Simulation summary

r²SCAN gives Sc4AsS3 [I4/mmm] an atomic volume of 18.4 Å3/atom. r²SCAN predicts that DyCuIn [P-62m] has an atomic volume of 20.7 Å3/atom. r2SCAN+rVV10 predicts that Ag₄CuI₅ [C2/m, #12] has an atomic volume of 30.8 Å3/atom. r²SCAN gives Cs₂VSe₃ [Cmcm, #63] an atomic volume of 34.6 Å3/atom. r²SCAN gives weberite-type Y₃TaO₇ [C222₁, #20] an atomic volume of 13.3 Å3/atom. Experimentally, it has a volume of 13.17 Å³/atom (diffraction). HSE gives Al₂Nb₂O₇ [C2/m, #12] an atomic volume of 11.3 Å3/atom. r2SCAN+rVV10 gives Cs₆In₃As₅ [Cmce, #64] an atomic volume of 37.1 Å3/atom. r2SCAN+rVV10 gives Ru2GeTe [Pmc21] an atomic volume of 16.9 Å3/atom. r2SCAN+rVV10 gives BiHgSe [P3̄m1, #164] an atomic volume of 32.3 Å3/atom. r2SCAN+rVV10 predicts that Hg4Cd4PoTe7 [F-43m] has an atomic volume of 35.0 Å3/atom. r²SCAN gives MgTi(PO₄)₂ [C2/m, #12] an atomic volume of 11.0 Å3/atom. r2SCAN+rVV10 predicts that ordered Sn₀.₅Ge₀.₅Te [P2₁/m, #11] has an atomic volume of 30.4 Å3/atom.